## rhombohedral Ba2BiI [#166]
SCAN+rVV10 results
formation energy per atom: -1.61 eV per atom

## monoclinic Cd2Nb2O7 [#12]
RS-DDH results
theoretical band-gap energy: 5.54 eV

## rhombohedral CIn4Cl6O [#160], at 1 GPa
r2SCAN+D3(BJ) results
theoretical lowest direct bandgap: 2.294 eV

## tetragonal BaSrAu2S2Cl2 [#99]
PBEsol results
electron effective mass: 0.30 m₀

## monoclinic Ba5Mg [#12]
PBEsol results
minimum optical phonon frequency ω_min at the Γ point (imaginary modes negative): 34.44 cm⁻¹

## cubic antiperovskite Ca3GeO [#221], +1% equibiaxial strain in (001)
LDA results
reflectance (589 nm): 38.70 %
refractive index n (λ = 589 nm): 3.299
imaginary part of the refractive index at 589 nm: 1.746
refractive index n (λ = 193 nm): 0.862
imaginary part of the refractive index at 193 nm: 1.598

## monoclinic BaSn2O3 [#15]
MACE-MPA-0 (machine-learned potential) results
minimum optical phonon frequency ω_min at the Γ point (imaginary modes negative): 22.67 cm⁻¹

## GeH3Cl [Cmc21]
r2SCAN+D3(BJ) results
remark: without LO-TO splitting
ω_max(Γ): 2228 cm⁻¹

## tetragonal YPO4 [#141]
PBEsol results
remark: without LO-TO splitting
ω_max(Γ): 726 cm⁻¹
observed: highest zone-centre phonon = 1058 cm⁻¹ (Raman)

## tetragonal LaTi2BiO6 [#107]
r2SCAN results
volumetric mass density: 5.691 g/cc
mean distance to the closest neighbouring atom: 1.970 angstrom
cell length a: 3.843 angstrom
c lattice constant: 21.32 angstrom
mean La-site bond distance (CN = 5): 2.424 angstrom

## rhombohedral K3AlF6 [#148]
LDA results
formation energy per atom: -3.39 eV per atom
observed: K3AlF6 (I41/a): formation enthalpy = -3326.3 kJ/mol (298 K)

## trigonal TaNbC2 [#164]
PBEsol results
volume per atom: 12.9 Å3/atom

## epsilon-AuSn2
MACE-MPA-0 (machine-learned potential) results
volume per atom: 25.5 Å3/atom
observed: volume = 23.88 Å³/atom (diffraction)

## In6AsSb5 [Pmm2]
PET-OMat-S (machine-learned potential) results
θ_D from elastic constants: 188.2 K

## hexagonal Y3Mn2In3 [#189]
HISS results
remark: doubtful
volume per atom: 25.4 Å3/atom

## rhombohedral Zr2NbB6 [#166]
PBEsol results
density of electronic states g(E) within roughly 0.2 eV on either side of the Fermi level: 0.209 states/eV per atom

## ScCuTe2 [R-3m]
SG4 results
density of electronic states g(E) within roughly 0.2 eV on either side of the Fermi level: 0.164 states/eV per atom
mean Fermi velocity ⟨v_F⟩: 3.281 10⁵ m/s

## orthorhombic TaW5Ti [#42]
HSE06 results
density of electronic states g(E) within roughly 0.2 eV on either side of the Fermi level: 0.486 states/eV per atom

## Ti3Ga4 [Immm], +2% uniaxial strain along [100]
PET-OMAD-S (machine-learned potential) results
strain energy: 1.953 meV/atom
uniaxial stress (tension positive): 1.996 GPa

## rhombohedral Mg3Hg2SeTe4 [#160]
HSE06 results
theoretical band-gap energy: 1.19 eV

## orthorhombic Cd3HgSe2Te2 [#38]
r2SCAN results
strong-absorption onset (α = 10 μm⁻¹): 2.030 eV
reflectance (589 nm): 27.44 %
refractive index n (λ = 589 nm): 3.101
imaginary part of the refractive index at 589 nm: 0.526
refractive index n (λ = 193 nm): 2.062
imaginary part of the refractive index at 193 nm: 1.806

## C6H8Cl6Cu2N4 [P-1], -2.4% biaxial strain in the (001) plane
r2SCAN+D3(BJ) results
remark: not the ground state
cell length a: 3.718 angstrom
lattice parameter b: 8.928 angstrom
c lattice constant: 10.85 angstrom
volumetric mass density: 2.455 g/cc
mean distance to the closest neighbouring atom: 1.427 angstrom
minimum distance from Cl to its nearest neighbors: 2.035 angstrom
observed: C6H8Cl6Cu2N4 (P-1): a = 3.878, b = 9.271, c = 10.716 Å (single crystal, 293 K, single-crystal X-ray diffraction, on the paper's own axes)

## monoclinic ScRhCoSi2 [#5]
SevenNet-0 (machine-learned potential) results
formation energy per atom: -0.93 eV per atom

## hexagonal FePdS2 [#187]
HSE06 results
theoretical band-gap energy: 0.00 eV

## LiMgLa2Ir2Si4 [C222]
PET-OMat-S (machine-learned potential) results
minimum optical phonon frequency ω_min at the Γ point (imaginary modes negative): 87.54 cm⁻¹

## tetragonal SrAu2In2 [#129]
PBEsol results
formation energy per atom: -0.54 eV per atom

## Hf3Zr3PtNi [R3]
PBEsol+DMFT results
theoretical band-gap energy: 0.00 eV

## orthorhombic InGaTe2 [#23], at 1 GPa
PET-OMat-S (machine-learned potential) results
volume per atom: 29.9 Å3/atom

## rhombohedral LiAlS2 [#166]
PBEsol results
m_h* (harmonic average over directions): 0.761 m₀

## orthorhombic W6S3O [#38]
rVV10 results
density of electronic states g(E) within roughly 0.2 eV on either side of the Fermi level: 0.752 states/eV per atom

## orthorhombic Hf2SnO [#43], at 2 GPa
r2SCAN results
distance from Sn to its farthest first-shell neighbor: 3.310 angstrom
relative volume variation: -1.436 %

## trigonal CaK2Se2 [#164], (10-10) biaxial strain, ε_∥ = +1.6%, ε_⊥ = 0
r2SCAN results
electron effective mass: 0.28 m₀